W [Im-3m] by DFT (PBEsol) => volume 15.7 Å³ per atom [measured: volume 15.85 Å³/atom (diffraction)]
BeZnO2 [I-42d] by DFT (PBEsol) => volume 9.0 Å³ per atom
Cd3SSeTe [Cm] by AM05 => volume 29.6 Å³ per atom
tetragonal Cu2AlGaS4 [I-4, no. 82] by DFT (r2SCAN) => volume 18.5 Å³ per atom